Simulation summary

rhombohedral Pb2Mg5Se7 (R-3m) was studied in Slack's formula on r2SCAN+rVV10's elastic constants, where its lattice thermal conductivity at 300 K by Slack's formula equals 5.0 W/(m K).
Within r2SCAN, tetragonal Cs2Rb2Sc3F13 (P4/mmm) is found to have an energy of formation of -3.75 eV/atom.
Within PBE, trigonal LiSc4Si3 (P-31m) is found to have a calculated band gap of 0.00 eV.
Within PBE, orthorhombic K2NiP2 (Cmcm) is found to have a density of 2.63 g/cm³ and a cohesive energy of 3.18 eV/atom.
Within r2SCAN+rVV10, orthorhombic Cs2CdBr4 (Pnma) is found to have a volume of 39.3 Å³/atom. Experiment gives it a volume of 40.60 Å³/atom (diffraction).
tetragonal Th2OsN4 (I4/mmm) was studied in r2SCAN, where its density equals 11.37 g/cm³, its energy above competing phases equals 22 meV/atom, its cohesive energy equals 6.78 eV/atom and its states at Fermi level equals 0.33 per eV per atom.
Within r2SCAN, monoclinic CsBSe3 (P21/c) is found to have an energy of formation of -0.70 eV/atom.
MnAs2Se4 (C2/c) was studied in a learned potential, on a structure that the potential relaxed and DFT didn't, where its volume by a learned potential, on a structure that it relaxed and DFT didn't equals 24.13 Å³ per atom, its formation energy by a learned potential, on a structure that it relaxed and DFT didn't equals -0.352 eV per atom and its energy above rivals by a learned potential, on a structure that it relaxed and DFT didn't equals 21 meV per atom.
Within HSE06, scheelite-type HfSiO4 is found to have a calculated least direct gap of 6.90 eV.
rhombohedral BaZr(BO3)2 (R-3) was studied in r2SCAN+rVV10, where its density equals 4.44 g/cm³, its energy above competing phases equals -9 meV/atom and its cohesive energy equals 7.01 eV/atom.
tetragonal La2NiO4 (I4/mmm) (transition: Néel) was studied in r2SCAN fit to orders, where its Curie-Weiss temperature by the fit to orders equals -874 K, its magnon bandwidth by the fit to orders equals 196 meV and its magnon speed by the fit to orders equals 74.8 km/s. As measured, La2NiO4 (phase not stated) has a Curie-Weiss temperature of -500 K (approximate, high-temperature Curie-Weiss fit, magnetic susceptibility).
Within r2SCAN, trigonal NiAuGa2 (P-3m1) is found to have an energy of formation of -0.26 eV/atom.
Within r2SCAN, cubic PuNi (Fd-3m) is found to have a volume of 15.3 Å³/atom.
monoclinic Ta4NbSi2B (Cc) was studied in PBE, where its density equals 12.14 g/cm³, its energy above competing phases equals 5 meV/atom, its cohesive energy equals 7.52 eV/atom and its states at Fermi level equals 0.19 per eV per atom.
Within r2SCAN+rVV10, orthorhombic Rb3CuO2I (Fmmm) is found to have a largest atomic moment of 0.58 μB, a magnetisation of 0.00 T and a lead of parallel spins over the best other order of -12.3 meV per magnetic atom.
tetragonal Li2CuTiO4 (I-4m2) was studied in r2SCAN, where its volume equals 8.9 Å³/atom.
Within r2SCAN+rVV10, CsTlF3 (R-3) is found to have a net moment of 0.00 μB/atom.
tetragonal FeNb2O6 (P42/mnm) was studied in r2SCAN+U, where its density equals 5.36 g/cm³.
tetragonal ordered HoOBr0.6Cl0.4 (P4/n) was studied in r2SCAN, where its volume equals 21.6 Å³/atom.
hexagonal Zr3FeSb5 (P63/mcm) was studied in r2SCAN, where its volume equals 22.4 Å³/atom.
hexagonal Y2Pt3Si (P6/mmm) was studied in r2SCAN, where its density equals 10.94 g/cm³, its cohesive energy equals 6.21 eV/atom and its states at Fermi level equals 0.585 per eV per atom.
Within PBE, rhombohedral SrGa2As2 (R-3m) is found to have a net moment of 0.00 μB/atom.
Within r2SCAN, rhombohedral Mn2Ni3Ge (R-3m) is found to have a largest atomic moment of 4.02 μB, a magnetisation of 0.00 T, a size of the spin polarisation at Fermi level of 0.0 % and a lead of parallel spins over the best other order of -39 meV per magnetic atom.
Within r2SCAN, monoclinic NaTiVO4 (P21/m) is found to have a density of 3.62 g/cm³, an energy above competing phases of 18 meV/atom and a cohesive energy of 5.92 eV/atom.
SrYCo2O6 (Cm) was studied in r2SCAN, where its density equals 5.98 g/cm³, its energy above competing phases equals 111 meV/atom and its cohesive energy equals 5.48 eV/atom.
triclinic Mn2VO6 (P-1) was studied in r2SCAN+U, where its density equals 4.03 g/cm³ and its energy above competing phases equals 42 meV/atom.
Within r2SCAN, trigonal LaCoBr (P-3m1) (remark: the magnetic order is undecided) is found to have a net moment of 0.37 μB/atom.
tetragonal KCoO2 (I-42d) (transition: Néel) was studied in r2SCAN linear response, Monte Carlo, where its Néel temperature by linear response equals 798 K.
orthorhombic Tl2Ca2O5 (Cmcm) was studied in r2SCAN, where its density equals 7.50 g/cm³, its energy above competing phases equals 18 meV/atom and its cohesive energy equals 4.37 eV/atom.
Within HSE06, MnCoNiAl (F-43m) is found to have a volume of 12.1 Å³/atom.
Within r2SCAN, rhombohedral ZnTcF6 (R-3) is found to have a largest atomic moment of 1.74 μB, a magnetisation of 0.34 T and a lead of parallel spins over the best other order of 0.0 meV per magnetic atom.
Within r2SCAN+U, rhombohedral AlV(BO3)2 (R-3) (remark: the magnetic order is undecided) is found to have a net moment of 0.20 μB/atom.